formula & space group & method & calculated band gap [eV] & experimental value \\
\hline
MoP & Fm-3m & DFT (PBEsol) & 0.00 & MoP (P-6m2): band gap = 0 eV (a metal, no gap) \\